Computed values

* YRuIrSi2 (No. 119): AM05 E_f -1.06 eV atom⁻¹
* ZrTiVO (No. 71): HSE06 E_f -1.31 eV atom⁻¹
* InBPAs (P3m1): PBEsol E_f 0.15 eV atom⁻¹
* CsLiCdS2 (No. 119): MACE-MPA-0+D3(BJ) (machine-learned potential) E_f -1.17 eV atom⁻¹
* β-cristobalite AlPO4: SCAN E_f -2.94 eV atom⁻¹; vs measured: AlPO4 (P3221): formation enthalpy = -1734 kJ/mol, or -2.995 eV/atom (298.15 K, HF solution calorimetry of Juza et al.)
* TiTaGe (Pmmn): PET-OMAD-S (machine-learned potential) E_f -0.50 eV atom⁻¹
* In4AlP2Sb3 (R3m): PET-OMAD-S (machine-learned potential) E_f -0.11 eV atom⁻¹
* ZrNbAl (No. 194): WC E_f -0.30 eV atom⁻¹
* PdAlTe4 (No. 12): OFR2 (remark: doubtful: it includes the strain energy of another functional's geometry) E_f -0.33 eV atom⁻¹
* Pb4CdS5 (No. 79): r2SCAN E_f -0.69 eV atom⁻¹
* Zn8Te7S (No. 156): PBEsol E_f -0.43 eV atom⁻¹
* Sr4InGa5Si2 (No. 44): optB86b-vdW (remark: doubtful: it includes the strain energy of another functional's geometry) E_f -0.48 eV atom⁻¹